wurtzite HgSe (space group P63mc) | DFT-PBEsol | calculated band gap E_g 0.00 eV [observed: HgSe (F-43m): band gap 0.0 eV (zero-gap material)]
ReO3-type calcium hexafluorozirconate | DFT-r2SCAN | calculated band gap E_g 7.70 eV
monoclinic O7 Si2 Ti2 (space group C2/m, #12) | DFT-HSE06 | calculated band gap E_g 3.16 eV
MnFe3Ge8 (space group P4/mmm) | DFT-r2SCAN | calculated band gap E_g 0.00 eV
spinel zinc gallate, start: HSE06 | G0W0 from HSE06 with spin-orbit coupling | calculated band gap E_g 5.46 eV
tetragonal As5 Br1 Ca8 (space group I-4, #82) | DFT-HSE06 | calculated band gap E_g 2.12 eV
rhombohedral Cd1 Mn1 Te2 (space group R3m, #160) | DFT-HSE06 | calculated band gap E_g 2.27 eV [observed: Cd1 Mn1 Te2 (alloy, F-43m): band gap 2.1 eV (293 K, optical absorption edge)]
Mg4CdS5 (space group R3m) | DFT-HSE06 | calculated band gap E_g 3.35 eV
La6UO12 (space group R-3) | DFT-HSE06 | calculated band gap E_g 3.96 eV
tetragonal Hf1 Nb1 Sn1 (space group I4/mmm, #139) | DFT-r2SCAN | calculated band gap E_g 0.00 eV
orthorhombic As1 K1 Li2 (space group Pmmn, #59) | an optimally tuned hybrid with spin-orbit coupling | calculated band gap E_g 1.91 eV
monoclinic O15 Pt2 V8 (space group C2/c, #15) | DFT-r2SCAN | calculated band gap E_g 0.07 eV